Calculated properties

GGA-PBE gives AlB2-type tantalum diboride a density of states within about 0.2 eV of the Fermi level of 0.332 states/eV per atom and a mean Fermi velocity of 8.748 10⁵ m/s.
GGA-PBEsol gives TiC2 (titanium dicarbide) (space group P6/mmm) a density of states within about 0.2 eV of the Fermi level of 0.343 states/eV per atom and a mean Fermi velocity of 4.790 10⁵ m/s.
GGA-PBEsol gives TiP-type ZrAs (space group P63/mmc) (+2.4% biaxial strain in the (0001) plane) a density of states within about 0.2 eV of the Fermi level of 0.337 states/eV per atom, an energy relative to the unstrained cell of 12.59 meV/atom and a mean in-plane stress, positive in tension of 4.118 GPa.
WC predicts that CoAl3 (space group P4/mmm) has a density of states within about 0.2 eV of the Fermi level of 0.440 states/eV per atom and a mean Fermi velocity of 5.819 10⁵ m/s.
LDA gives L12 YIn3 (under biaxial strain of -4.5% in the (001) plane, other dimensions fixed) a density of states within about 0.2 eV of the Fermi level of 0.424 states/eV per atom, an energy relative to the unstrained cell of 56.31 meV/atom and a mean in-plane stress, positive in tension of -9.486 GPa.
GGA-PBEsol predicts that SnS (tin monosulfide) (space group P4_2/mmc) has a density of states within about 0.2 eV of the Fermi level of 0.490 states/eV per atom and a mean Fermi velocity of 5.078 10⁵ m/s.
PBEsol+SOC gives HfZrTi2N2 (space group Amm2) a density of states within about 0.2 eV of the Fermi level of 0.501 states/eV per atom.
GGA-PBEsol gives α-aluminum (under biaxial strain of +1.5% in the (001) plane, other dimensions fixed) a density of states within about 0.2 eV of the Fermi level of 0.393 states/eV per atom, a mean Fermi velocity of 14.96 10⁵ m/s, a Drude plasma energy (mean over directions) of 12.51 eV, a Drude plasma energy (in the basal plane) of 12.57 eV, a Drude plasma energy (along c) of 12.38 eV and a resistivity times mean free path, ρλ (mean over directions) of 4.944 10⁻¹⁶ Ω m². In the lab, unstrained Al (Fm-3m) shows a plasma energy of 15 eV and a product of resistivity and mean free path of 7.6 10⁻¹⁶ Ω m² (single crystal, by Fuchs' model, residual resistivity against thickness). In the lab, unstrained Al (fcc, Fm-3m) shows a plasma energy of 14.75 eV (optical).